First-principles data

| formula | symmetry | case | theory | remark | result | measured |
|---|---|---|---|---|---|---|
| orthorhombic Cd1 Mg1 Pb1 S5 Sn2 | Amm2, orthorhombic | - | r²SCAN | - | near-Fermi-level density of states (DOS, window half-width ≈ 0.4 eV) 0.047 states/eV per atom | - |
| Sn3GeO4 | Cm | - | PBE | doubtful: it includes the strain energy of another functional's geometry | formation energy per atom -1.02 eV atom⁻¹ | - |
| BeO | P42/mnm | +2% biaxial strain in the (001) plane, other dimensions held | PBE | - | low-frequency dielectric constant 7.6 | unstrained BeO (P63mc): static permittivity = 7.35 (293 K, dielectric measurement at 2 MHz) |
| tetragonal strontium nickel arsenide SrNi₂As₂ | P4/nmm, tetragonal | - | SCAN | doubtful: it includes the strain energy of another functional's geometry | formation energy per atom -0.72 eV atom⁻¹ | - |
| PbFe2ZrO6 | R3 | - | CHGNet 0.3.0 (machine-learned potential) | - | average volume per atom 12.6 Å^3/atom | - |
| NbAs | Fm-3m | - | PBE | - | K0 145 GPa | NbAs (tetragonal, I41md): bulk modulus = 180 GPa (high-pressure XRD) |
| hexagonal magnesium sulfide MgS | P6₃mc, hexagonal | - | LDA | - | average volume per atom 21.8 Å^3/atom | MgS (Fm-3m): volume = 17.61 Å³/atom (diffraction) |
| tetragonal ordered Zr₀.₅Hf₀.₅C | P4/mmm, tetragonal | - | r²SCAN | - | K0 238 GPa | - |